DFT results

HSE06@PBE gives GeSi3O8 (C2/m) (-2.4% equibiaxial strain in (001), other strain components zero) a calculated band gap of 6.7 eV.
GGA-PBE gives InGa3N4 (Amm2) a calculated minimum direct band gap of 0.647 eV. When In0.25Ga0.75N (alloy, wurtzite, P63mc) is measured, the band gap is 2.71 eV (film, spectroscopic ellipsometry).
GGA-PBEsol predicts that Cs2PbO3 (Cmcm) ((001)-plane biaxial strain: +3%) has a V/N of 23 Å³/atom.
r²SCAN gives PbSi5Ge6 (P3m1) (+3% uniaxial strain parallel to [0001]) a V/N of 23 Å³/atom.